DFT results

Within revPBE, tetragonal CsAuI3 perovskite is found to have a unit-cell edge length a of 8.849 Å and a lattice parameter c of 13.215 Å. Experiment gives it a = 8.285, c = 12.085 Å (tetragonal distorted perovskite, single crystal, 298 K, single-crystal X-ray diffraction).